With PET-MAD-S 1.6 (machine-learned potential), we obtain for Ag2ZnSiO4 (Pc) (-0.8% biaxial strain in the (001) plane) a volume of 13 Å³/atom. Experiment gives unstrained Ag2ZnSiO4 (Pc) a volume of 12.98 Å³/atom (diffraction).

With PBEsol, we obtain for HgLi2GeS3Se (Cc, #9) a volume of 22 Å³/atom.

Calculations on NiTi (P-3) with MACE-MPA-0 (machine-learned potential) yield a volume of 14 Å³/atom. As measured, it has a volume of 13.66 Å³/atom (diffraction).

With PBEsol, we obtain for MgScS2 (R-3m) a volume of 17 Å³/atom.

Calculations on wolframite NbInO4 with SevenNet-0 (machine-learned potential) yield a volume of 13 Å³/atom. As measured, it has a volume of 11.96 Å³/atom (diffraction).

Calculations on Ba2AsH (P4/nmm, #129) with PET-OMat-S (machine-learned potential) yield a volume of 30 Å³/atom.

With r2SCAN, we obtain for Hf2O3 (C2/m, #12) (uniaxial strain ε = -0.75% along [010]) a volume of 13 Å³/atom.

With r2SCAN+D3(BJ), we obtain for C12H4F4Cl2Se2 (P-1, #2) (uniaxial strain ε = -1% along [010]) a volume of 13 Å³/atom.

Calculations on FeV4S4 (I4/m, #87) with PBEsol yield a volume of 13 Å³/atom.

Calculations on Lu2Ba2O5 (C2/m, #12) with r2SCAN yield a volume of 18 Å³/atom.

Calculations on SnTi2 (P63/mmc, #194) (uniaxial strain ε = +3% along [11-20]) with PET-MAD-S 1.6 (machine-learned potential) yield a volume of 18 Å³/atom. As measured, unstrained SnTi2 (P63/mmc) has a volume of 17.81 Å³/atom (diffraction).

With HSE06, we obtain for WO3 (Pbcn) (-1% biaxial strain in the (001) plane) a volume of 14 Å³/atom. In experiments on unstrained WO3 (P21/c), the volume is 13.22 Å³/atom (diffraction).

Calculations on rock-salt TaC (Fm-3m) (-1.2% biaxial strain in the (111) plane) with rVV10 yield a volume of 11 Å³/atom. As measured, unstrained TaC (Fm-3m) has a volume of 11.04 Å³/atom (diffraction).

Calculations on HgAg2Yb3Ge3 (Amm2, #38) with SevenNet-l3i5 (machine-learned potential) yield a volume of 22 Å³/atom.

With r2SCAN, we obtain for AmBi (R-3m) a volume of 35 Å³/atom.

Calculations on CoVGe2 (P4/nmm, #129) with r2SCAN yield a volume of 13 Å³/atom.

Calculations on r-Al2Ti (+0.75% (001) biaxial strain) with PBEsol yield a volume of 16 Å³/atom. Experiment gives unstrained Al2Ti (Cmmm) a volume of 16.09 Å³/atom (diffraction).

Calculations on TiAlN2 (R-3m) with MACE-MPA-0 (machine-learned potential) yield a volume of 9 Å³/atom.

With HSE12, we obtain for AlCo2Ti (P4/mmm, #123) a volume of 12 Å³/atom.

Calculations on BaNaOH (P4/nmm, #129) with r2SCAN yield a volume of 17 Å³/atom.

Calculations on Cu4TaMg (F-43m, #216) with optB88-vdW yield a volume of 14 Å³/atom.

With PBEsol, we obtain for tetragonal CuSrO2 a volume of 13 Å³/atom.

Calculations on AlAg2 (I4/mmm, #139) with HSE06 yield a volume of 17 Å³/atom.

Calculations on alpha-rhombohedral B (uniaxial strain ε = -0.8% along [11-20]) with PBEsol yield a volume of 7 Å³/atom. Experimentally, unstrained B (R-3m) has a volume of 7.32 Å³/atom (diffraction).

Calculations on ZnCd7S6Se2 (P3m1, #156) with PBEsol yield a volume of 25 Å³/atom.

Calculations on Ga3Nb2Ti (Cmmm, #65) with MACE-MPA-0 (machine-learned potential) yield a volume of 16 Å³/atom.

With r2SCAN, we obtain for Al2Ge2O7 (C2/c) a volume of 11 Å³/atom. Experimentally, it has a volume of 11.39 Å³/atom (diffraction).

Calculations on Pd4Au2Ag3 (C2/m) with HSE06 yield a volume of 16 Å³/atom.

With SCAN+rVV10, we obtain for Ca2YPt2PdGa3 (Amm2) (at 3 GPa) a volume of 19 Å³/atom.

With r2SCAN, we obtain for Cu7S5SeTe (R3m, #160) (under an applied pressure of 12 GPa) a volume of 17 Å³/atom.

With CHGNet 0.3.0 (machine-learned potential), we obtain for Cu4Ni3Ru (Cmm2, #35) a volume of 12 Å³/atom.

With r2SCAN, we obtain for AlCdPt6 (P4/mmm, #123) a volume of 15 Å³/atom.